Calculated properties

compound; space group; system; functional; remark; result; lab value
Ge2LaNi2Zr; P-3m1; neutral point defect V_Ge, cell size N_atoms = 24; DFT-PBEsol; -; density of states within about 0.4 eV of the Fermi level 0.670 states/eV per atom; -
L12 NbRu3; -; (311)-oriented surface, t_film = 5.8 Å; DFT (LDA); -; calculated band gap 0.00 eV; bulk NbRu3 (phase not stated): band gap 0 eV (a metal, no gap)
CaCu2Zn9; P6/mmm; point defect In_Zn (8-fold site), 1 in every 27 substituted; DFT (r2SCAN); -; density of states within about 0.4 eV of the Fermi level 0.232 states/eV per atom; -
CuScSe2SnTe; Cmcm; -; SCAN+rVV10; -; density of states within about 0.4 eV of the Fermi level 0.096 states/eV per atom; -
La4ZnAl2; R-3m; (10-11) surface, 13.4 Å film; mBEEF; -; work function 3.02 eV; -
Sn2GeSi2; C2/m; (110) surface, 8.2 Å film, hydrogen-capped; DFT (r2SCAN); -; ionization potential 4.92 eV; -
CuIn; P6/mmm; (10-10)-oriented surface, t_film = 10.7 Å; WC; doubtful: it includes the strain energy of another functional's geometry; surface energy 1.20 J/m²; -
fluorite-type PtSn2; Fm-3m; Al substituting for Pt, 1 in 8; SCAN; doubtful: it includes the strain energy of another functional's geometry; substitution energy 2.55 eV; -
AcHO2; P21/m; (100)-oriented surface, t_film = 17.3 Å; DFT-PBEsol; -; ionization potential 4.46 eV; -
Ba3Cl2Si; Immm; neutral point defect V_Cl, pure-element reservoirs, 30-atom supercell; PET-OMat-S (machine-learned potential); -; defect formation energy 4.42 eV; -
CuGaOS; P21/c; (001)-oriented surface, t_film = 8.8 Å; DFT (LDA); doubtful: it includes the strain energy of another functional's geometry; surface energy 0.83 J/m²; -
stannite Cu2HgSnTe4; -; point defect Lu_Sn, 1 in every 4 substituted; DFT (r2SCAN); -; "lattice constant a 6.233 Å; lattice constant c 12.53 Å; mean distance from the doped site to its 4 nearest neighbours 2.879 Å; change in volume per atom 0.435 %"; -
mcbirneyite (Cu3O8V2); -; -; GW (G₀W₀@r2SCAN); -; "calculated widest gap near the Fermi level 2.522 eV; calculated gap between filled and empty levels 2.522 eV"; band gap 2.18 eV (powder, diffuse reflectance)
S2Se6Sn3Ti; -; point defect Te_S (next to 2 Sn and 1 Ti) in a sheet, 25% Te substitution; SCAN; doubtful; ionization potential 6.05 eV; -
HfPdSi; P21/m; -; DFT (r2SCAN); -; "lattice constant a 6.572 Å; lattice constant b 3.900 Å; lattice constant c 11.27 Å; density 10.80 g/cm³; mean distance to the nearest neighbour 2.562 Å; β of the conventional cell 90.02 °"; -
I6Li2Se; R-3; -; MACE-MPA-0+D3(BJ) (machine-learned potential); -; volume 32.7 Å³ per atom; -
CdHgSSe; Cm; neutral point defect V_Se (next to 3 Cd and 1 Hg), cell size N_atoms = 32; HISS+SOC; -; "calculated widest gap near the Fermi level 1.682 eV; calculated gap between filled and empty levels 1.682 eV"; -
MgPdSr; Pnma; -; DFT-PBEsol; -; energy of formation -0.52 eV per atom; -
NaPZn; P63/mmc; neutral point defect Kr_i, pure-element reservoirs, 24-atom supercell; DFT (r2SCAN); -; defect formation energy 3.04 eV; -
La2Pt6Pd2P; Cm; neutral Pt vacancy (8-fold site), 33-atom cell, from the pure elements; DFT-PBEsol; -; defect formation energy 2.15 eV; -
CeNiB4; I4/mmm; neutral Ni-on-B antisite (3-fold site), 24-atom cell; WC; -; density of states within about 0.4 eV of the Fermi level 0.898 states/eV per atom; -
Bi2Ti2O7; C2/m; (110) surface, 16.7 Å film; hybrid DFT (HSE06); -; "mean distance to the nearest neighbour 1.861 Å; distance between the film's outermost nuclei 15.99 Å; shortest distance between two atoms 1.725 Å"; -
AgBi2Pt; P-3m1; (10-10)-oriented surface, t_film = 7.7 Å; hybrid DFT (HSE06); doubtful: it includes the strain energy of another functional's geometry; surface energy 0.56 J/m²; -
Au8Ti; I4/mmm; neutral point defect V_Au (next to 11 Au and 1 Ti), Au-rich environment, 27 atoms per supercell; PET-OMat-S (machine-learned potential); -; defect formation energy 0.53 eV; -